DFT results

Calculations on iridium oxide (IrO₂) (P4₂/mnm) (ε_[001] = -1.5%, uniaxial) with PET-OMat-S (machine-learned potential) yield a mean atomic volume of 10.9 Å^3/atom. In the lab, unstrained IrO2 (P42/mnm) shows a volume of 10.68 Å³/atom (diffraction).
Calculations on NiPdPt₂Ge₄ (Pm) (at a pressure of 1.5 GPa) with WC yield a mean density of states in a window of roughly ±0.2 eV centred on E_F of 0.297 states/eV per atom.
With GGA-PBE, we obtain for SrFeCO2 (P4/mmm) a mean density of states in a window of roughly ±0.2 eV centred on E_F of 0.334 states/eV per atom, a spin polarization near E_F of 2.62 % and a maximum local spin moment of 2.034 Bohr magnetons.
With PW91, we obtain for TiCrCN (P4/mmm) (ε_[100] = -1%, uniaxial) (remark: not the ground state) a magnetic moment of 0.51 μ_B/atom.
Calculations on antifluorite magnesium stannide (Fm3̄m) with CHGNet 0.3.0 (machine-learned potential) yield a longitudinal wave velocity of the polycrystalline aggregate of 3.536 km/s, a transverse sound velocity v_t of the polycrystalline aggregate of 1.084 km/s and a Θ_D (elastic) of 123.6 K. In the lab, it shows a Debye temperature of 340 K (from elastic constants, from measured elastic constants).
With PET-OMat-S (machine-learned potential), we obtain for Al₈As₇P (Pmm2) a mean atomic volume of 23.2 Å^3/atom.
With PBE+D3, we obtain for cubic perovskite HgCsCl₃ a bulk modulus K of 33 GPa.
With DFT-LDA, we obtain for lithium bismuthate (LiBiO₃) (R3c) a bulk modulus K of 96 GPa.
Calculations on ZnCdO₂ (P3m1) (biaxially strained by +2% in the (0001) plane) with GGA-PBE yield a strain energy E_s of 4.643 meV per atom and a direction-averaged in-plane stress σ_ip (positive for tension) of 2.615 GPa.
With GGA-PBE, we obtain for CoLaO₂Te (Pmm2) a formation energy per atom of -1.65 eV/atom.
Calculations on NiPd₃Si₈ (Pmmm) with r²SCAN yield a mean density of states in a window of roughly ±0.4 eV centred on E_F of 0.292 states/eV per atom.
With r²SCAN, we obtain for W₃Nb (Pm3̄m) a mean density of states in a window of roughly ±0.2 eV centred on E_F of 1.381 states/eV per atom and a mean Fermi velocity ⟨v_F⟩ of 3.531 10⁵ m/s.